DFT results

Au (gold), biaxially strained by +1% in the (001) plane by PET-OMat-S (machine-learned potential) → volume 17.9 Å³ per atom [expt.: unstrained Au (Fm-3m): volume 16.96 Å³/atom (diffraction)]
NiAs-type AuSn, external pressure of 4 GPa by PBEsol → volume 21.6 Å³ per atom [expt.: AuSn (P63/mmc) at ambient pressure: volume 22.35 Å³/atom (diffraction)]
AlCuPt₂ [No. 123] by PBEsol → volume 13.6 Å³ per atom
Ni₂Si₂Zr [No. 139] by r2SCAN → volume 13.6 Å³ per atom [expt.: volume 13.61 Å³/atom (diffraction)]
HfWRuC [P-6m2] by r2SCAN → volume 13.8 Å³ per atom
thortveitite (Sc2Si2O7) [C2/m] by LDA → volume 11.2 Å³ per atom [expt.: volume 11.47 Å³/atom (diffraction)]
BaAlSiH [P3m1] by LDA → volume 19.9 Å³ per atom
TaN (tantalum mononitride) [No. 189] by MACE-MPA-0 (machine-learned potential) → volume 11.2 Å³ per atom [expt.: volume 11.34 Å³/atom (diffraction)]
GaInN₂ [No. 156], biaxially strained by -3% in the (0001) plane by PBE → volume 13.3 Å³ per atom
AgMo [P4/nmm] by r2SCAN → volume 16.7 Å³ per atom
rock-salt tantalum monocarbide, external pressure of 10 GPa by PBE → volume 10.7 Å³ per atom [expt.: TaC (Fm-3m) at ambient pressure: volume 11.04 Å³/atom (diffraction)]
CuAu-ordered AlAs₂Ga by GFN1-xTB (tight binding) → volume 22.8 Å³ per atom